Computed values

At the r2SCAN+D3(BJ) level, AgSb2F12 in P-1 shows a length of lattice vector b of 5.430 angstrom, a lattice parameter c of 8.603 angstrom, a mass density of 4.562 g/cm^3 and an average nearest-neighbor distance of 1.912 angstrom. Experimentally, it has a = 5.224, b = 5.467, c = 8.779 Å (single crystal, single-crystal X-ray diffraction, on the paper's own axes).
According to DFT-r2SCAN, orthorhombic Mg3MoN3 in No. 63 (+1.6% biaxial strain in the (001) plane, other dimensions held) has an average nearest-neighbor distance of 2.042 angstrom, a shortest bond length from Mg to its first coordination sphere of 2.150 angstrom and a longest Mg bond length in the first coordination shell of 2.326 angstrom.